compound	space group	theory	volume [Å³ per atom]	measured
CsBi4Te6	C2/m	r²SCAN+rVV10	37	volume 36.49 Å³/atom (293 K, diffraction)
CsRbVSe3	C2/m	r²SCAN+rVV10	35	-